How well do first-principles methods describe CaCu2Si2 (I4/mmm)?

Lattice constant a: calculated: DFT-r2SCAN 4.045 Å; DFT (LDA) 3.973 Å; DFT-PBEsol 4.012 Å; DFT-PBE 4.066 Å | measured: 4.04 Å (ThCr2Si2 type)
Volume: calculated: PET-MAD-S 1.6 (machine-learned potential) 16.01 Å³/atom; LAK 16.46 Å³/atom; r2SCAN+rVV10 15.91 Å³/atom; MACE-MPA-0 (machine-learned potential) 16.53 Å³/atom; DFT (LDA) 15.34 Å³/atom; DFT-r2SCAN 16.05 Å³/atom; PET-OMAD-S (machine-learned potential) 15.71 Å³/atom; DFT-PBE 16.52 Å³/atom; rev-vdW-DF2 16.13 Å³/atom; AM05 15.76 Å³/atom; SevenNet-l3i5 (machine-learned potential) 16.3 Å³/atom; DFT-PBEsol 15.79 Å³/atom; PET-OMat-S (machine-learned potential) 16.3 Å³/atom | measured: 16.32 Å³/atom (diffraction)
Bulk modulus: calculated: DFT-r2SCAN 101 GPa; r2SCAN+rVV10 104 GPa; DFT-PBEsol 102.1 GPa; PET-OMAD-S (machine-learned potential) 96.1 GPa | measured: 93 GPa
Lattice constant c: calculated: DFT-r2SCAN 9.836 Å; DFT (LDA) 9.716 Å; DFT-PBE 9.882 Å; DFT-PBEsol 9.799 Å | measured: 10 Å (diffraction)